Calculations on Co3RuGa4 [Pmmm] with r2SCAN yield a compression modulus of 179 GPa.
Calculations on ZrNiZn4 [Pmma] with r2SCAN yield a compression modulus of 123 GPa.
With r2SCAN, we obtain for Mn5As4 [Cmc21] a compression modulus of 70 GPa.
Calculations on Mg6Ni [P-1] with r2SCAN yield a compression modulus of 46 GPa.
With r2SCAN, we obtain for YMgAu [P-62m] a compression modulus of 78 GPa.
Calculations on K8Sb2Se [Immm] with r2SCAN yield a compression modulus of 14 GPa.
With r2SCAN, we obtain for La2Mn3IrSi4 [P-4m2] a compression modulus of 102 GPa.
Calculations on A15 Ta3Sb with r2SCAN yield a compression modulus of 200 GPa.
With r2SCAN+U, we obtain for iron(II) aluminate [Imma] a compression modulus of 215 GPa. Experiment gives FeAl2O4 (hercynite spinel) a bulk modulus of 210.3 GPa (adiabatic).
With r2SCAN, we obtain for D011 nickel trialuminide a compression modulus of 126 GPa.
With r2SCAN+rVV10, we obtain for CaCu2O4 [I41/a] a compression modulus of 137 GPa.
With r2SCAN+U, we obtain for perovskite potassium vanadium trifluoride [Pm-3m] a compression modulus of 75 GPa.
Calculations on HfMnP [Pnma] with r2SCAN yield a compression modulus of 177 GPa.
With r2SCAN, we obtain for Ti6Ga2C [P4/mmm] a compression modulus of 136 GPa.
With r2SCAN, we obtain for BaBe2N2 [I4/mcm] a compression modulus of 105 GPa.
With r2SCAN, we obtain for wurtzite MgSe [P63mc] a compression modulus of 49 GPa. When MgSe (Fm-3m) is measured, the bulk modulus is 62.8 GPa (powder, energy-dispersive X-ray diffraction under pressure).